Simulation summary

* Ag2CuSn (#11), at a (001) biaxial strain of -1.2%, indices referred to the ordered structure's axes: r2SCAN DOS near E_F (about ±0.4 eV) 0.248 states/eV per atom
* MnP-type CrP (Pnma), (001) surface, 11.8 Å film: PBEsol (remark: doubtful) surface energy γ 2.7 J m-2
* lanthanum lutetium oxide (#74): PBEsol max. Γ phonon freq. (computed cell) 656.5 cm-1, hole effective mass (harmonic mean over directions) 0.952 mₑ
* KMnP (#129), (001) biaxial strain, ε_∥ = -1.5%: PBE (remark: not the ground state) DOS near E_F (about ±0.4 eV) 0.684 states/eV per atom, spin polarization near the Fermi level -35.46 %, largest single-site spin moment (m_max) 1.765 μ_B [experiment: unstrained KMnP (P4/nmm): ordered moment = 3.96 μB (powder, for Mn, 12 K, neutron diffraction)]
* Hf3S6Se2Sn, neutral vacancy on the sulfur sublattice (V_S) (next to 2 Hf and 1 Sn) in a sheet, supercell of 36 atoms: r2SCAN (remark: doubtful) ionization potential (IP) 6.1 eV
* ordered In0.75Ga0.25N (#6), neutral vacancy on the nitrogen sublattice (V_N) (site 3 of 8), supercell size: 32 atoms, reference: pure elements: PET-OMat-S (machine-learned potential) formation enthalpy 1.8 eV
* BiSbSeTe2 (#160), freestanding sheet, layer count 1: PBE+D3(BJ) cleavage energy 0.5 J m-2
* titanium monosulphide (#194), (10-10) surface, 11.1 Å thick film: PBE WF 3.7 eV
* Ta4Nb3MoC6 (Pm): PBE (remark: doubtful: it includes the strain energy of another functional's geometry) formation energy referenced to the R3m phases of Ta2Nb2C3 and Ta2Mo2C3 -42.99 meV per atom
* LaSr, (11-20) surface slab, around 12 angstroms thick, outermost strontium swapped out for calcium: PBE+D4 DOS near E_F (about ±0.2 eV) 1.875 states/eV per atom
* α-germanium(II) telluride (#160), (11-20) surface, 8.3 Å thick film: PBEsol electron affinity χ 4.1 eV [experiment: GeTe (R3m): electron affinity = 4.2 eV (2e+20 carriers per cm³, from Al-Al2O3-GeTe junction, tunnelling)]
* akimotoite (magnesium metasilicate) (#148), (0001) surface, 13.7 Å thick film: TPSS electron affinity χ 0.9 eV
* NaAlSi (P4/nmm), (100) surface, 16.4 Å film: PBE+D3(BJ) DOS near E_F (about ±0.2 eV) 0.088 states/eV per atom
* Fe3Co (Cmmm), (010) surface, 7.9 Å film: PBEsol average distance from each atom to its closest neighbor 2.387 angstrom, distance between the top and bottom atomic planes of the slab 5.995 angstrom, minimum atomic pair distance r_min 2.336 angstrom
* ordered Sn0.25Ge0.625Si0.125 (#160): PBEsol DOS near E_F (about ±0.4 eV) 0.090 states/eV per atom
* lithium hydride (#166), zinc at the lithium position (Zn_Li), (111)-oriented, in-plane biaxial strain of -2.4%, 1 of 27 sites doped: LDA (VWN) theoretical largest gap near E_F 2.448 eV, theoretical gap between the highest occupied and lowest unoccupied levels 0.000 eV